DFT results

With r²SCAN, we obtain for CaP4Rh6 [P-6m2] a density of 8.37 g/cm³, an energy above competing phases of 41 meV/atom, a cohesive energy of 5.31 eV/atom and a states at Fermi level of 0.47 per eV per atom.

With r2SCAN+rVV10, we obtain for As2BaO8Zr [C2/m] a density of 4.49 g/cm³, an energy above competing phases of 4 meV/atom and a cohesive energy of 5.52 eV/atom.

With r2SCAN, of the electrons alone, at long wavelengths, we obtain for K3Ba3AsP2 [P-62m] a birefringence of 0.034 and a refractive index of 2.664.

Calculations on BeI6Zn2 [C222] with HSE yield a theoretical band gap of 3.7 eV.

Calculations on CaNbO3 [Pnma] with r²SCAN yield a volume of 12 Å³/atom.

Calculations on Hg4Pd2PrTl3 [Amm2] with PBEsol, at 300 K with vibrations yield a volume at 300 K with vibrations by PBEsol of 22.78 Å³ per atom.

With evGW0 from r2SCAN, we obtain for NaO3V [P21/m] a least direct gap by evGW0 of 6.20 eV. Experiment gives NaO3V (C2/c) a band gap of 3.1 eV (powder, 295 K, diffuse reflectance).

With r²SCAN, we obtain for Al3MgY2 [R-3m] a density of 3.67 g/cm³, an energy above competing phases of 29 meV/atom, a cohesive energy of 3.90 eV/atom and a states at Fermi level of 0.63 per eV per atom.